First-principles data

We ran DFT-PBEsol on W₂N in P-31m, trigonal ((0001) in-plane biaxial strain of +1%) and found that its D(E) averaged from about 0.2 eV below to about 0.2 eV above EF is 0.476 states/eV per atom.
When BeZnSe₂ in P3m1, trigonal is calculated with GW (G0W0@PBE), the theoretical band gap Eg is 3.11 eV.
When unstrained MnPS3 (C2/m) is measured, the optical gap is 2.94 eV (with localised transitions between d levels at lower energies, at 5 K). When MnPS3 in C2/m (+1% biaxial strain in the (001) plane, other dimensions held) is calculated with vdW-DF, the theoretical minimum vertical band gap is 1.247 eV.
When Ni₃Sb in Pm-3m, cubic is calculated with DFT-PBE, the elastic constant C44 is 63.20 GPa, the Poisson's ratio (Hill) is 0.336, the longitudinal sound velocity vl (polycrystalline) is 5.099 km s⁻¹, the isotropic aggregate VS is 2.532 km s⁻¹ and the θD from the mean sound velocity is 356.6 K.
When L12 LuAl3 in Pm-3m is calculated with DFT-PBE, the frequency of the lowest Γ-point optical mode (negative values denote imaginary frequencies) is 169.8 cm^-1.
We ran DFT-PBEsol on NbMo₂CrN₄ in P2/m, monoclinic (uniaxially strained by +1.5% along [100]) (remark: doubtful) and found that its largest on-site spin moment is 0.465 Bohr magnetons.
We ran DFT-PBE on CaCdZn in Ima2, orthorhombic and found that its first-shell Cd bond distance (max.) is 3.521 Å.
When Cr5FeSe3Te3 in P3m1 (-1% biaxial strain in the (0001) plane) is calculated with DFT (r2SCAN), the net magnetization is 1.78 Bohr magnetons per atom.